Calculated properties

Heusler Pd2LiGe [Fm-3m, #225] / DFT-PBEsol / cell parameter a 6.001 Å / theoretical density 8.989 g/cm3 / average nearest-neighbor distance 2.598 Å; vs measured: a = 6.01 Å (Heusler (L2_1A type), X-ray diffraction)
rock salt SrS [Fm-3m, #225] / PET-MAD-S 1.6 (machine-learned potential) / cell volume per atom 27.7 Å³ per atom; vs measured: volume 27.14 Å³/atom (diffraction)
CdZnS2 [P3m1], +2% uniaxial strain along [0001], other dimensions held / DFT-PBEsol (remark: without LO-TO splitting) / highest phonon wavenumber at q = 0 (without LO–TO splitting) 312 cm⁻¹
Ce2TeS [P4/mmm, #123], +1% isotropic strain within the (100) plane / RPBE+D3 / avg. Fermi velocity v_F 0.967 10⁵ m/s / maximum local spin moment 0.779 μB
rutile SnO2 [P42/mnm] / DFT-PBEsol / calculated E_g (direct) 0.556 eV; vs measured: band gap 3.8 eV (rutile, powder, UV-vis-NIR diffuse reflectance)
Sb2Te3, sheet, +0.5% biaxial strain in its plane / HSE06@PBE (remark: doubtful: the step to a band edge, which was taken from another method's bands, may not hold here) / calculated bandgap 1.04 eV
TaP [P-6m2], on the lattice of MoP / PW91+SOC / N(E) within ~0.2 eV of E_F 0.164 states/eV per atom / avg. Fermi velocity v_F 3.756 10⁵ m/s
Hg3Sb2 [Pn-3m, #224], at the lattice parameters of Cd3Sb2 / TPSS (remark: doubtful) / N(E) within ~0.2 eV of E_F 0.429 states/eV per atom
YLiS2 [R-3m, #166], at the lattice parameters of LiScS2 / DFT-PBEsol / average nearest-neighbor distance 2.560 Å / average Y-site bond length (6 nearest neighbors) 2.641 Å
AlB2-type TiB2 [P6/mmm] / DFT-PBEsol / cell volume per atom 8.4 Å³ per atom; vs measured: volume 8.59 Å³/atom (diffraction)
cubic Laves phase Au2Na, under 2.5 GPa pressure / PW91 / bulk modulus 96 GPa
V2Cu3O8 [P-1, #2] / PBE+U / maximum local spin moment 0.500 μB
Li2GeMoO6 [R-3, #148] / DFT (LDA) (remark: doubtful: it includes the strain energy of another functional's geometry) / ΔE_f -2.24 eV atom⁻¹
Al3NPAs [P3m1], -2.4% uniaxial strain along [0001] / DFT (LDA) / strain energy 6.196 meV per atom / applied uniaxial stress (σ > 0 for tension) -4.725 GPa
PdSeO4 [C2/c, #15] / HSE06@PBE / calculated bandgap 3.13 eV
GaScN2 [P4/mmm, #123], +1.5% isotropic strain within the (001) plane / PET-OMat-S (machine-learned potential) / strain energy 5.081 meV per atom / mean in-plane stress σ_∥ (positive = tensile) 4.818 GPa
Al2ScInO6 [I-42m, #121], at the lattice parameters of YScAl2O6 / hybrid DFT (HSE06) / calculated bandgap 3.04 eV
Ti2TaHf3N6 [C2/m, #12], -3% isotropic strain within the (001) plane / revTPSS / N(E) within ~0.4 eV of E_F 0.380 states/eV per atom
AuAlO2 [P4/mmm] / PBE+D3(BJ) (remark: doubtful) / N(E) within ~0.2 eV of E_F 0.305 states/eV per atom
bcc In / LAK / cell volume per atom 29.5 Å³ per atom; vs measured: In (I4/mmm): volume 26.14 Å³/atom (diffraction)
GeHfO4 [P321] / LAK / electron effective mass m* 0.56 m0
VTiO4 [P-421m, #113], +1.5% biaxial strain in (001), no Poisson relaxation / LAK / N(E) within ~0.4 eV of E_F 0.253 states/eV per atom / spin polarization near the Fermi level 99.48 % / maximum local spin moment 1.001 μB
AlIn3Sb4 [Pmm2, #25], -1.5% isotropic strain within the (100) plane / SevenNet-0 (machine-learned potential) / strain energy 2.800 meV per atom / mean in-plane stress σ_∥ (positive = tensile) -0.852 GPa
HfIn2MgO6 [P-3m1, #164], +1.5% strain applied along the [11-20] axis / DFT-PBEsol (remark: doubtful) / direction-averaged hole mass m_h (harmonic mean) 1.494 m0
YInGa2N4 [R3m] / LAK / calculated E_g (direct) 2.205 eV
NbAs [P-6m2] / PET-MAD-S 1.6 (machine-learned potential) / cell volume per atom 17.5 Å³ per atom; vs measured: NbAs (I41md): volume 17.39 Å³/atom (diffraction)
GeS, sheet / DFT (LDA) / electron effective mass m* 0.17 m0
Cr2Ag6O8BrCl [P4mm, #99] / DFT (LDA) / calculated bandgap 0.67 eV
ZnPbSSe [P3m1, #156] / DFT (LDA) / cell volume per atom 26.4 Å³ per atom
Al2YScAs4 [I4/mmm, #139] / DFT (LDA) / N(E) within ~0.2 eV of E_F 0.274 states/eV per atom
B20 CoSi [P213], at 4 GPa / DFT (r2SCAN) / cell volume per atom 10.4 Å³ per atom
VLaLiAs2 [Pmmm, #47], non-spin-polarized / DFT-PBEsol / N(E) within ~0.4 eV of E_F 0.906 states/eV per atom / energy relative to the solution obtained from ferromagnetic initial spins 207.3 meV per V atom